DFT results

formula; space group; case; theory; remark; result; expt.
BiSb3SeTe5; R3m; Br-for-Se substitution (Br_Se), substituted fraction x = 1/4; r2SCAN+D3(BJ)-ATM; -; "theoretical widest gap near the Fermi level 0.201 eV; theoretical gap between filled and empty levels 0.000 eV"; -
Ge2Si3C3Sn2; R3m; -; DFT (PBEsol); -; density of states within about 0.4 eV of the Fermi level 0.096 states/eV per atom; -
iron palladium (FePd); R-3m; -; EAM (force field); without LO-TO splitting; highest zone-center phonon 245 cm⁻¹; -
(110)-oriented cubic double perovskite barium yttrium niobate surface; -; slab thickness = 6.0 Å; DFT (r2SCAN); -; ionization energy 5.2 eV; -
Si2N2O; Cmc21; (010) surface, 8.3 Å film; DFT (PBE); -; electron affinity 3.6 eV; -
(100)-oriented TiMoN surface; I-4m2; slab thickness = 8.5 Å; DFT (LDA); doubtful: it includes the strain energy of another functional's geometry; surface energy 2.4 J/m²; -
AlGa3PAs2Sb; Cm; -; DFT (PBE); -; bulk modulus 60 GPa; -
(010)-oriented MgCd2HgSe4 surface; Cm; slab thickness = 6.4 Å; DFT (PBEsol); -; "mean distance to the nearest neighbour 2.571 Å; distance between the film's outermost nuclei 4.744 Å; shortest distance between two atoms 2.513 Å"; -
(0001)-oriented Mn3Ir surface; P63/mmc; slab thickness = 6.0 Å; DFT (PBE); doubtful: it includes the strain energy of another functional's geometry; surface energy 2.8 J/m²; -
(11-20)-oriented Li2NbBiO6 surface; R-3; slab thickness = 10.4 Å; HSE06@PBE; -; ionization energy 8.4 eV; -
trigonal BaSi2; P-3m1; -; DFT (PBEsol); -; density of states within about 0.4 eV of the Fermi level 0.346 states/eV per atom; -
ordered AlP0.6As0.4; Imm2; -; PET-OMat-S (machine-learned potential); -; elastic Debye temperature 461.1 K; -
VZn3; Pm-3m; -; WC; -; density of states within about 0.4 eV of the Fermi level 0.492 states/eV per atom; -
HfWO5; Pmma; Ta substituting for W, 1 in 4; DFT (PBEsol); -; "lattice constant a 7.400 Å; lattice constant b 3.838 Å; lattice constant c 6.245 Å; mean distance from the doped site to its 6 nearest neighbours 1.967 Å; change in volume per atom 1.414 %"; -
potassium hexafluoroplatinate (K2PtF6); P-3; neutral vacant K site (Va_K), 27-atom simulation cell; DFT (PBEsol); -; "mean outward shift of the defect site's first shell of neighbours 0.062 Å; largest shift of a host atom 0.164 Å"; -
Sn2Ge3; C2/m; (100) surface, 18.7 Å film, hydrogen-capped; DFT (PBEsol); -; work function 4.4 eV; -
(110)-oriented ordered Zr0.5Ti0.5N surface; P4/mmm; slab thickness = 11.1 Å; DFT (PBEsol); doubtful: it includes the strain energy of another functional's geometry; surface energy 1.5 J/m²; -
InGaAl4Sb6; P3m1; neutral Al-on-Sb antisite (site 4 of 6), 36-atom cell, from the pure elements; PW91; doubtful: it includes the strain energy of another functional's geometry; formation energy 1.6 eV; -
(100)-oriented PbFCl-type zirconium oxide sulfide surface; -; slab thickness = 14.4 Å; PBEsol0; -; theoretical band gap 2.8 eV; -
YScO3; P21/m; (010) surface, 7.5 Å film; WC; -; electron affinity 1.5 eV; -
Ti2PbBiO6; R3; sheet, 1 layer; rVV10; -; density of states within about 0.2 eV of the Fermi level 0.688 states/eV per atom; -
rhombohedral dibismuth triselenide; R-3m; -; PBE+D3(BJ); -; "lattice constant a 4.145 Å; lattice constant c 28.42 Å; density 7.714 g/cm³; mean distance to the nearest neighbour 2.906 Å; mean spacing of the layers 9.474 Å"; a = 4.143, c = 28.676 Å (tetradymite, 298 K), density 7.5 g/cm³ (hexagonal, 298 K)
(110)-oriented zincblende indium monoantimonide surface; -; slab thickness = 4.7 Å; PBE+D3(BJ); doubtful: it includes the strain energy of another functional's geometry; surface energy 0.5 J/m²; -
Li2AgAl; F-43m; -; DFT (LDA); -; density of states within about 0.4 eV of the Fermi level 0.330 states/eV per atom; -
chalcopyrite ZnSiP2; I-42d; (110) surface, 7.6 Å film; HSE06@PBE; -; theoretical band gap 1.7 eV; ZnSiP2 (chalcopyrite, I-42d): band gap 2.13 eV (300 K, pseudodirect, undoped)
(010)-oriented InGa4As3Sb2 surface; Imm2; slab thickness = 8.5 Å; PBE+D3(BJ); -; electron affinity 4.1 eV; -
TaSSe; P63mc; -; optB86b-vdW; doubtful: it includes the strain energy of another functional's geometry; formation energy -1.0 eV per atom; -
TiCoSi; P-62m; As-for-Si substitution (As_Si) (next to 3 Co and 6 Ti), dopant: As, 11.1%; DFT (PBE); -; density of states within about 0.4 eV of the Fermi level 0.774 states/eV per atom; -
Sr3MgSe4; Pm-3m; -; DFT (PBEsol); -; volume 28 Å³ per atom; -
antimony sulphoiodide (SbSI); Pnma; -; PBE+D3(BJ); -; volume 29 Å³ per atom; volume 29.49 Å³/atom (diffraction)
SnSi2; I4/mmm; neutral vacant Sn site (Va_Sn), supercell size: 27 atoms, chemical potential limit: Sn-rich; SevenNet-0 (machine-learned potential); -; formation energy 0.6 eV; -
Ti2NbN3; I4/mmm; -; rVV10; doubtful: it includes the strain energy of another functional's geometry; formation energy -1.5 eV per atom; -